At the HSE06@PBE level, the (100) face of monoclinic lithium sulphate (8.1 Å film) shows a theoretical bandgap energy of 7.5 eV.
According to WC, a neutral Al monovacancy (V_Al) in rhombohedral MgScAlO₄ (R3m, No. 160) (28-atom cell) has a total spin magnetic moment of the cell of 3 μ_B and a max. atomic spin moment ms of 0.419 μ_B.
At the HSE06@PBE level, the (10-10) face of wurtzite indium(III) phosphide (P6₃mc, No. 186) (7.3 Å film) shows a theoretical lowest direct band-gap energy E_dir of 1.746 eV. Experimentally, InP (P63mc) has a band gap of 1.42 eV (nanostructure, 300 K, photoluminescence).
According to r²SCAN, a Zn substitutional on Ga (Zn_Ga) in monoclinic InGaO₃ (1 in 6) has a theoretical width of the largest electronic gap close to EF of 1.809 eV and a theoretical gap between the highest occupied and lowest unoccupied levels of 0.000 eV. Experiment gives undoped InGaO3 (β-Ga2O3 type, C2/m) a band gap of 3.3 eV (approximate).
According to PBE, the (11-20) face of trigonal Ga₃PAs₂ (P3m1, No. 156) (3.9 Å film) (remark: doubtful: it includes the strain energy of another functional's geometry) has a specific surface energy of 0.5 J m⁻².
According to LDA (VWN), a sheet of HfZrSe2Te2 (P2/m) (2 layers) has a density of states within about 0.2 eV of the Fermi energy of 0.205 states/eV per atom.
At the PBEsol level, a neutral Al monovacancy (V_Al) in rhombohedral ScBi₂AlO₆ (R3, No. 146) (40-atom cell) shows an average nearest-neighbor outward relaxation at the defect site of 0.243 Å and a largest displacement of a host atom of 0.463 Å.
At the RPBE level, the (110) face of diamond-cubic germanium (Fd-3m, No. 227) (8.0 Å film, hydrogen-capped) shows an IP of 4.5 eV.
At the HSE03 level, monoclinic yttrium hafnate (C2/m, No. 12) shows a theoretical lowest direct band-gap energy E_dir of 5.858 eV.
At the RPBE level, a Ta substitutional on Hf (Ta_Hf) in t-hafnium dioxide (1 in 8) shows a total spin magnetic moment of the cell of 1 μ_B and a max. atomic spin moment ms of 0.703 μ_B.
According to PBE, an atomically thin sheet of BiSb₃Se₂Te₄ has an electron affinity of 4.3 eV.
At the PBE level, the (100) face of orthorhombic SbVTe₄ (Pmn2₁, No. 31) (7.2 Å film) (remark: doubtful: it includes the strain energy of another functional's geometry) shows a specific surface energy of 0.1 J m⁻².
At the PBE level, the (10-10) surface of GaAl5N6 (P31m) (9.4 Å film) shows a specific surface energy of 2.2 J m⁻².
According to LDA, a neutral Bi-on-Sc antisite in a sheet of ScGeBiTe4 (28-atom cell, from the pure elements) (remark: doubtful: it includes the strain energy of another functional's geometry) has a formation energy of 2.4 eV.
According to PBE, the (101) face of tetragonal Mg₄SiGe (P4/mmm, No. 123) (10.9 Å film) has a specific surface energy of 0.6 J m⁻².
According to SevenNet-l3i5 (machine-learned potential), orthorhombic TaWSi₄ (Cmmm, No. 65) has a cell volume per atom of 14 Å3/atom.